Calculated properties

| Crystal | Symmetry | Case | Method | Remark | Result | experiment |
|---|---|---|---|---|---|---|
| monoclinic SnRhTe | P2₁/c, no. 14 | -1.5% (010) biaxial strain | MACE-MPA-0 (machine-learned potential) | - | energy relative to the unstrained structure 4.818 meV atom⁻¹; avg. in-plane stress (+ = tension) -2.295 GPa | - |
| tetragonal BiLiOSe | P4/nmm, no. 129 | - | HSE12 | - | calculated minimum direct band gap 2.434 eV | - |
| tetragonal Ti₂CuSb₃ | P4̄m2, no. 115 | using the CuTa₂Sb₃ cell parameters | DFT-r2SCAN | - | mean nearest-neighbour distance 2.763 angstrom; mean Ti-site bond distance (CN = 9) 2.874 angstrom | - |
| orthorhombic Al₃CoRh₂ | Cmmm, no. 65 | - | SevenNet-0 (machine-learned potential) | without LO-TO splitting | top zone-centre optical mode 308 1/cm | - |
| orthorhombic Al₃In₂PAs₄ | Imm2, no. 44 | +1% (001) biaxial strain | DFT-PBEsol | doubtful | low-frequency dielectric constant 13.6 | - |
| orthorhombic BiSnAg₂Te₄ | Imma, no. 74 | Imma chemical order, 62% hetero-pairs | DFT-r2SCAN | - | average volume per atom 28.9 Å^3/atom | - |
| orthorhombic CoBaO₂ | Cmme, no. 67 | - | DFT-PBEsol | - | lattice parameter a 5.431 angstrom; cell length b 5.444 angstrom; unit-cell parameter c 7.658 angstrom; mass per unit volume 6.696 g/cm3; mean nearest-neighbour distance 2.147 angstrom; shortest center-to-vertex distance in the Ba coordination polyhedron 2.630 angstrom | - |
| tetragonal Rb₂GeClBr₅ | I4mm, no. 107 | +2.4% (001) biaxial strain | DFT-r2SCAN | - | average electron effective mass 0.42 m0 | - |
| HfZr2CoNi2Al3 | Amm2 | +1% biaxial strain in the (001) plane | DFT-HSE06 | - | average volume per atom 15.7 Å^3/atom | - |
| trigonal Al₄Ga₂N₅P | P3m1, no. 156 | - | DFT-PBEsol | - | formation energy from the elements -0.93 eV atom⁻¹ | - |
| Ba3GeO | Pnma | +3.6% shear strain between [001] and [100] | DFT-PBEsol | - | calculated minimum direct band gap 0.199 eV | Ba3GeO (Pnma): optical gap = 0.58 eV (at an unstated temperature, by diffuse reflectance, on a polycrystal) |
| orthorhombic GaAg₇ | Fmmm, no. 69 | - | r2SCAN+SOC | - | formation energy from the elements 0.00 eV atom⁻¹ | - |
| CsAs4N3O6 | P6/mmm | - | r2SCAN+D3(BJ) | - | average volume per atom 17.1 Å^3/atom | - |
| CoFePI | - | 2D form, +2% in-plane biaxial strain | optB88-vdW | doubtful | energy relative to the unstrained structure 7.487 meV atom⁻¹; mean in-plane stress (σxx + σyy)/2 (negative in compression) 1.558 N/m | - |
| monoclinic Pt₂ZrSe₆ | C2/m, no. 12 | - | HSE06+D3 | - | shortest center-to-vertex distance in the Pt coordination polyhedron 2.465 angstrom; longest center-to-vertex distance in the Pt coordination polyhedron 2.567 angstrom | - |
| tetragonal AlGa₆Mg | P4/mmm, no. 123 | under 10 GPa pressure | DFT-HSE06 | - | density of electronic states g(E) within roughly 0.2 eV on either side of the Fermi level 0.288 states/eV per atom | - |